Hf3SiO8 (I-42m) / DFT-r2SCAN / magnetic moment: 0.0 μB/atom
Sr$_3$SnS$_4$ (Pm$\bar{3}$m, no. 221) / DFT-r2SCAN / magnetic moment: 0.0 μB/atom
C14 Laves phase YTc$_2$ / DFT-r2SCAN / magnetic moment: 0.0 μB/atom
Ni$_{15}$Zn$_4$As (P4/mmm, no. 123) / DFT-r2SCAN (remark: the magnetic order is undecided) / magnetic moment: 0.3 μB/atom
Y$_2$MnO$_5$ (C2/m, no. 12) / DFT-PBEsol / magnetic moment: 0.0 μB/atom
Cu$_2$In$_2$TiS$_4$ (P4$_2$/mcm, no. 132) / r2SCAN+rVV10 / magnetic moment: 0.0 μB/atom
NbTe$_3$ (Cmcm, no. 63) / vdW-DF3-opt2 / magnetic moment: 0.0 μB/atom
ZnHfN$_2$ (Pna2$_1$, no. 33) / DFT-HSE06 / magnetic moment: 0.0 μB/atom
LaCu$_2$O$_4$ (Cmmm, no. 65) / DFT-r2SCAN (remark: the magnetic order is undecided) / magnetic moment: 0.0 μB/atom
Na$_2$AuP (Cmcm, no. 63) / DFT-r2SCAN / magnetic moment: 0.0 μB/atom
barium iodate (Ba(IO$_3$)$_2$) (Cc, no. 9) / r2SCAN+rVV10 / magnetic moment: 0.0 μB/atom
Ra$_2$SrMoO$_6$ (C2/m, no. 12) / r2SCAN+U / magnetic moment: 0.0 μB/atom
CaBi2 (Cmcm) / rev-vdW-DF2 / magnetic moment: 0.0 μB/atom
barium gallate (BaGa$_2$O$_4$) (P6$_3$, no. 173) / DFT-r2SCAN / magnetic moment: 0.0 μB/atom
Ni$_2$Be (Pnma, no. 62) / DFT-r2SCAN (remark: the magnetic order is undecided) / magnetic moment: 0.1 μB/atom
Ge$_2$Se$_3$ (R$\bar{3}$m, no. 166) / vdW-DF3-opt2 / magnetic moment: 0.0 μB/atom
ScTiN$_2$ (I4$_1$/amd, no. 141) / DFT-r2SCAN / magnetic moment: 0.0 μB/atom
α-nitrate of potash (Pnma, no. 62) / DFT-r2SCAN / magnetic moment: 0.0 μB/atom
PbTi$_3$O$_7$ (C2, no. 5) / DFT-r2SCAN / magnetic moment: 0.0 μB/atom
Rh$_4$Zn$_3$Al (Im$\bar{3}$m, no. 229) / DFT-PBEsol / magnetic moment: 0.0 μB/atom
Hf$_2$Co$_2$SnBi (P$\bar{4}$m2, no. 115) / DFT-r2SCAN / magnetic moment: 0.0 μB/atom
CuAu-ordered copper indium disulfide (P$\bar{4}$m2, no. 115) / DFT-r2SCAN / magnetic moment: 0.0 μB/atom
CuAu-type InGaAs$_2$ / DFT-r2SCAN / magnetic moment: 0.0 μB/atom
MnFeAl$_2$ (I4/mmm, no. 139) / DFT-r2SCAN / magnetic moment: 0.0 μB/atom [experiment: MnFeAl2 (alloy, Pm-3m): saturation moment per atom = 0.4725 μB (5 K, vibrating sample magnetometry)]